First-principles data

GGA-PBEsol gives neutral boron in an interstitial position (B(i)) in tetragonal CuIr3La2P4 in P-4m2 (30-atom cell) a density of electronic states g(E) within roughly 0.4 eV on either side of the Fermi level of 0.360 states/eV per atom. HSE03 predicts that a substitutional gallium impurity at the tin site (Ga(Sn)) in orthorhombic CrSe4SnZn in Imma (1 in 4) has a net magnetic moment of the simulation cell (spin only) of 11.79 μ_B and a largest atomic spin magnetic moment of 3.279 μ_B. HSE06 hybrid DFT gives tetragonal B2V3 in P4/mbm a density of electronic states g(E) within roughly 0.4 eV on either side of the Fermi level of 0.260 states/eV per atom. r2SCAN meta-GGA gives a substitutional mercury impurity at the indium site (Hg(In)) in hexagonal GaInO3 in P63/mmc (1 in 8) a net magnetic moment of the simulation cell (spin only) of 1 μ_B and a largest atomic spin magnetic moment of 0.197 μ_B. HISS gives the neutral silicon vacancy (V(Si)) (site 2 of 3) in tetragonal AuPt3Si4Sr2 in P-4m2 (40-atom cell) a density of electronic states g(E) within roughly 0.4 eV on either side of the Fermi level of 0.361 states/eV per atom. MGGAC predicts that the (311) face of blue gold (AuIn2) (11.8 Å film) has a density of electronic states g(E) within roughly 0.2 eV on either side of the Fermi level of 0.443 states/eV per atom. rVV10 predicts that tetragonal CdLiPSe4 in I-4 has a directionally averaged hole effective mass (harmonic mean) of 0.784 m0. MN12-SX predicts that a substitutional gold impurity at the copper site (Au(Cu)) in orthorhombic copper metasilicate in Pmma (1 in 6) (remark: not the ground state) has a calculated occupied-unoccupied gap of 2.231 eV, a net magnetic moment of the simulation cell (spin only) of 5.999 μ_B and a largest atomic spin magnetic moment of 0.771 μ_B. r2SCAN+D3(BJ) gives a substitutional phosphorus impurity at the sulfur site (P(S)) (site 3 of 3) in a sheet of ordered PtS1.5Se0.5 (1 in 18) (remark: doubtful) an E_vac − E_F of 5.98 eV. PET-OMAD-S (machine-learned potential) predicts that TaNbVN3 in P3m1 has a stiffness matrix element C44 of 196.9 GPa and a Poisson's ratio from the Hill-averaged bulk and shear moduli of 0.225. r2SCAN meta-GGA gives a substitutional palladium impurity at the nickel site (Pd(Ni)) in rhombohedral nickel carbide (1 in 24) a unit cell dimension a of 4.575 Å, a c of 12.88 Å, an avg. dopant–NN distance (2 neighbors) of 2.022 Å and a per-atom volume change ΔV/V_0 of 1.698 %. GGA-PBEsol gives a substitutional calcium impurity at the sodium site (Ca(Na)) (site 1 of 2) in rhombohedral AgCl6Na2Pb in R3 (1 in 8) a density of electronic states g(E) within roughly 0.4 eV on either side of the Fermi level of 0.292 states/eV per atom. MACE-MPA-0 (machine-learned potential) gives tetragonal Rh3W in I4/mmm a ΔE_f of -0.22 eV/atom. BLYP predicts that hexagonal barium aluminate in P6322 (remark: doubtful: it includes the strain energy of another functional's geometry) has a ΔE_f of -3.31 eV/atom. In experiments on BaAl2O4 (P63), the formation enthalpy is -2324 kJ/mol (298 K, Kubaschewski's thermochemical tables). r2SCAN meta-GGA predicts that the (110) face of tetragonal AlRu2Ta3 in P4/mmm (6.3 Å film) has a density of electronic states g(E) within roughly 0.2 eV on either side of the Fermi level of 0.681 states/eV per atom. r2SCAN meta-GGA gives a substitutional scandium impurity at the niobium site (Sc(Nb)) in tetragonal Co8Nb2TaTi in P-4m2 (1 in 4) a density of electronic states g(E) within roughly 0.4 eV on either side of the Fermi level of 1.044 states/eV per atom, an electron spin polarization in an energy window around E_F of -3.98 % and a largest atomic spin magnetic moment of 1.414 μ_B.